CdI2-type SiS2 (P-3m1) / r2SCAN+D3(BJ) / E − E(C2/m) -131.1 meV/atom
Ag3AsO4 (P-43n) / SevenNet-0 (machine-learned potential) / atomic volume 15.2 Å³ per atom; vs experimental value: volume 14.31 Å³/atom (diffraction)
monoclinic In2Si2O7 (P21/m), cell parameters taken from Y2Si2O7 / r2SCAN meta-GGA / me* 0.35 m_0
orthorhombic Cu5PS4Cl2 (Amm2) / GGA-PBEsol / me* 0.23 m_0
monoclinic TeSe3O8 (Pm), +2% strain along the [010] axis, no transverse cell relaxation / r2SCAN+D3(BJ) / optical absorption threshold at 10 per micron 4.278 eV / R(589 nm) 14.05 % / index of refraction at 589 nm 2.199 / optical extinction coefficient at a wavelength of 589 nm 0.000 / index of refraction at 193 nm 2.087 / optical extinction coefficient at a wavelength of 193 nm 1.503
tetragonal CuGa2AsS2 (I-4m2) / GGA-PBEsol / C44 49.43 GPa / νH 0.293 / longitudinal wave velocity of the polycrystalline aggregate 5.198 km s⁻¹ / aggregate shear-wave velocity VS 2.813 km s⁻¹ / Debye temperature ΘD from the average sound velocity 345.8 K
Au7Al (I4/mmm) / vdW-DF / average DOS within approximately ±0.2 eV of the Fermi level 0.273 states/eV per atom
orthorhombic Co2ClI5 (Amm2), cell parameters taken from V2ClI5 / r2SCAN+rVV10 / mean nearest-neighbour distance 2.489 Å / average distance from the Co site to its first coordination shell 2.296 Å
Mg2Ge (Pnma), -0.8% biaxial strain in the (001) plane / GGA-PBEsol / average DOS within approximately ±0.4 eV of the Fermi level 0.223 states/eV per atom / E_strained − E_unstrained 0.932 meV/atom / avg. in-plane stress (+ = tension) -0.907 GPa
C2H18HgN2O12S2 (P-1), at 1 GPa / GW (G0W0@r2SCAN) / calculated Eg 6.57 eV
monoclinic C14H24N2NiO15P4 (C2/c) / rVV10 / atomic volume 9.4 Å³ per atom; vs experimental value: volume 9.56 Å³/atom (293 K, diffraction)
hexagonal LaTlSeTe (P-6m2), (0001)-plane biaxial strain: -1.6% / GGA-PBEsol / E_strained − E_unstrained 3.218 meV/atom / avg. in-plane stress (+ = tension) -0.937 GPa